Calculations on palladium(II) hexafluoropalladate(IV) (PdF3) (R-3c) with DFT-PBEsol yield a density of states within about 0.2 eV of the Fermi energy of 0.720 states/eV per atom.

With DFT-r2SCAN, we obtain for Pt4SiGe (Pmn21) a density of states within about 0.4 eV of the Fermi energy of 0.184 states/eV per atom.

Calculations on In2Ga2ZnCuO8 (Pm) (-1% [010] uniaxial strain) with DFT-HSE06 yield a maximum spin magnetic moment on a single atom of 0.776 μB.

With DFT-PBEsol, we obtain for UGa (P-6m2) an enthalpy of formation of -0.10 eV atom⁻¹.

With DFT-PBEsol, we obtain for Sb2CrO2S3 (I4/mmm) (magnetic moments reversed on every other (101) plane) a density of 5.638 g/cm^3 and a mean distance to the closest neighbouring atom of 2.281 Å.

Calculations on La2CuAu3Sb4 (P-4m2) with DFT-r2SCAN yield an enthalpy of formation of -0.57 eV atom⁻¹.

With DFT-PBEsol, we obtain for UPt (Cmcm) (remark: doubtful: a label or description may not fit the structure that was computed) an atomic volume of 20.2 Å^3/atom. Experiment gives it a volume of 21.93 Å³/atom (diffraction).

With mBEEF, we obtain for HfPd6Al (Cmmm) (P4/mmm ordered phase) a density of states within about 0.4 eV of the Fermi energy of 0.463 states/eV per atom.